Q: What does r²SCAN give for Ga5P4As (No. 44)?
A: The calculated band gap is 1.7 eV.
Experiment gives Ga5P4As (alloy, F-43m) a band gap of 2.2 eV (300 K).

Task: estimate the GGA-PBEsol result for a free-standing 2D crystal of 1T-TiSSe (thickness of 2 layers).
Answer: electron work function 5.6 eV